formula & space group & case & theory & remark & valence band maximum below the vacuum level [eV] & lab value \\
\hline
2H β-GaSe & - & 2D sheet, 3-layer-thick film & PBE0@PBE & - & 6.00 & GaSe (P-6m2): ionisation energy 5.4 eV (ultraviolet photoemission in ultrahigh vacuum) \\
Zn$_2$SSe & No. 160 & (11$\bar{2}$0) slab, 4.0 Å thick film & rev-vdW-DF2 & - & 6.13 & - \\
TlGaSeTe & R3m & sheet, 1 layer & rev-vdW-DF2 & doubtful & 5.32 & - \\
Ga$_4$AlP$_4$As & No. 44 & (100) slab, 3.9 Å thick film & PBEsol & - & 5.51 & - \\
CdI2-type HfSe$_2$ & - & 2D sheet, 2-layer-thick film & LDA & - & 5.55 & - \\
ε-InSe & - & 2D sheet, thickness 1 layer & optB88-vdW & - & 6.25 & - \\
wurtzite ZnO & P63mc & (10-10) surface, 11.4 Å film & r2SCAN & - & 6.04 & ionisation energy 7.82 eV ((10-10) face) \\
LiBeP & P4/nmm & (100) surface, 9.0 Å film & r2SCAN & - & 4.61 & - \\
α-cadmium sulphate & - & (100) surface, t_film = 9.9 Å & PBE+D3(BJ) & - & 7.33 & - \\
Ga$_2$PAs & No. 31 & (100) slab, 4.0 Å thick film & PBE & - & 5.63 & - \\
InGaNAs & No. 156 & (11$\bar{2}$0) slab, 5.6 Å thick film & PBEsol & - & 5.14 & - \\
SnS$_2$ & - & 2D sheet & r2SCAN & - & 7.14 & - \\
Hf2N2O & C2/m & (100) surface, 11.1 Å film & optB88-vdW & - & 4.78 & - \\
Hf$_2$Se$_3$S$_3$ & No. 6 & 2D sheet, 3-layer-thick film & r2SCAN+D3(BJ) & doubtful & 5.95 & - \\
RbKH$_2$ & No. 166 & (11$\bar{2}$0) slab, 4.1 Å thick film & PBE & - & 3.43 & - \\
V$_2$MoO$_8$ & - & hafnium at the vanadium position (Hf$_{\mathrm{V}}$) (site 2 of 2) in a sheet, sublattice concentration 1/6 & r2SCAN & doubtful & 8.82 & - \\
ZrO2 & P42/nmc & (100) surface, 7.2 Å film & HSE06@PBE & - & 7.05 & - \\
rutile SnO$_2$ & - & (100) slab, 4.8 Å thick film & revPBE & - & 7.89 & SnO2 (P42/mnm): ionisation energy 7.9 eV \\
AlN & No. 216 & (110) slab, 18.6 Å thick film & LDA & - & 5.81 & AlN (P63mc): ionisation energy 9.5 eV (air-exposed epitaxial film, unchanged after sputter and anneal, synchrotron ARUPS) \\
Sc$_5$AlN$_6$ & No. 12 & (100) slab, 6.7 Å thick film & LDA & - & 3.70 & - \\
SnSi$_2$CGe$_2$ & No. 156 & (11$\bar{2}$0) slab, 3.8 Å thick film & r2SCAN & - & 5.09 & - \\
LiMgH$_3$ & No. 161 & (11$\bar{2}$0) slab, 5.0 Å thick film & r2SCAN & - & 5.45 & - \\
HfWO4 & P21 & (100) surface, 9.8 Å film & PBEsol & - & 4.58 & - \\
GeBiSbTe4 & P2/m & 2D form, thickness 1 layer & LDA & - & 5.25 & - \\
beta-Ga$_2$O$_3$ & - & (001) slab, 11.3 Å thick film & r2SCAN & - & 7.07 & - \\
β-CdH$_2$O$_2$ & - & 2D sheet, 3-layer-thick film & HSE06@PBE & - & 5.56 & - \\
rutile GeO2 & P42/mnm & (001) surface, 7.2 Å film & revTPSS & - & 6.98 & - \\
α-quartz SiO2 & P3221 & (0001) surface, 9.1 Å film & PBEsol & - & 8.38 & SiO2 (amorphous): ionisation energy 9.4 eV \\
GaAl$_2$Sb$_3$ & No. 156 & (11$\bar{2}$0) slab, 8.8 Å thick film & HSE06 & - & 5.20 & - \\
SrZn$_2$Sb$_2$ & No. 164 & (11$\bar{2}$0) slab, 4.5 Å thick film & r2SCAN & - & 4.39 & - \\
Sc$_2$GaN$_3$ & No. 71 & (010) slab, 6.7 Å thick film & PBEsol & - & 4.10 & - \\
SnSi$_2$Ge$_3$ & No. 44 & (010) slab, H-terminated 12.1 Å slab & PBE0@PBE & - & 4.82 & - \\